Computed values

Formula & Space group & Case & Theory & Remark & Result & experiment \\
\hline
Pd5Ge & C2/m & - & r²SCAN & - & heat of formation -0.28 eV/atom & - \\
Mg4ZnCdO6 & C2/m & - & GGA-PBEsol & - & shear sound speed (polycrystalline) 4.209 km s⁻¹; θD^el 644.7 K & - \\
PtAu₃ & P4/mmm, tetragonal & - & DFT-LDA & - & volume 16.0 Å3/atom & - \\
Sr₂Ca₄TeSe₅ & C2/m, monoclinic & - & DSH & - & calculated bandgap 3.17 eV & - \\
WSe₃ & Pm3̄m, cubic & +1.6% equibiaxial strain in (001) & GFN1-xTB (tight binding) & - & E_strained − E_unstrained 9.310 meV atom⁻¹; mean in-plane stress σ∥ (positive = tensile) 3.024 GPa & - \\
SrHgAsH & P3m1, trigonal & - & QSGW & - & calculated min. direct gap 1.160 eV & - \\
CsK3Pb4O6 & R3 & - & r²SCAN & - & ρ_calc 6.002 g/cc; ⟨dNN⟩ 2.384 Å; lattice parameter a 12.26 Å; unit cell dimension c 7.496 Å; average bond length from K to its 6 closest atoms 2.922 Å; average bond length from Cs to its 6 closest atoms 3.087 Å & - \\
HfS₂ & Pbca, orthorhombic & - & HSE & doubtful: it includes the strain energy of another functional's geometry & heat of formation -1.63 eV/atom & - \\
α-Ta₂C & - & +1.6% equibiaxial strain in (112̄0) & GGA-PBEsol & without LO-TO splitting & maximum zone-center phonon frequency (no LO-TO splitting) 667 cm^-1 & - \\
CaLa₂SiN & P4/mmm, tetragonal & - & WC & - & calculated bandgap 0.00 eV & - \\
BaPt₂As₂ & I4/mmm, tetragonal & - & HSE & - & density of states within about 0.2 eV of the Fermi energy 0.381 states/eV per atom & - \\
BaAsF & Cmcm, orthorhombic & -1% equibiaxial strain in (001) & SG4 & - & E_strained − E_unstrained 1.820 meV atom⁻¹; mean in-plane stress σ∥ (positive = tensile) -1.073 GPa & - \\
Ti2MoSn & P4/mmm & - & GGA-PBEsol & - & lowest Γ-point phonon frequency excluding acoustic modes (imaginary reported as negative) 142.7 cm^-1; ab-plane electron-phonon resistivity at 300 K 36.54 μΩ·cm; ρc (phonon-limited, 300 K) 31.03 μΩ·cm; dimensionless electron–phonon coupling λel-ph 0.375; mean free path le of conduction electrons at 300 K 5.575 nm & - \\
W2B & I4/mcm & +4.5% uniaxial strain along [100], other dimensions held & SCAN+rVV10 & - & calculated bandgap 0.00 eV & unstrained W2B (I4/mcm): band gap = 0 eV (a metal, no gap) \\
LaScNiCu & Amm2 & - & SCAN & doubtful: it includes the strain energy of another functional's geometry & heat of formation -0.29 eV/atom & - \\
BaAu₃Ge & I4mm, tetragonal & - & r²SCAN & - & density of states within about 0.2 eV of the Fermi energy 0.417 states/eV per atom; orientationally averaged unscreened plasma frequency 3.615 eV; in-plane Drude plasma frequency 3.536 eV; intraband plasma frequency ωp (E ∥ c) 3.768 eV; bulk resistivity × MFP, directional mean 21.09 10⁻¹⁶ Ω m²; ρ0λ within the basal plane 21.32 10⁻¹⁶ Ω m² & - \\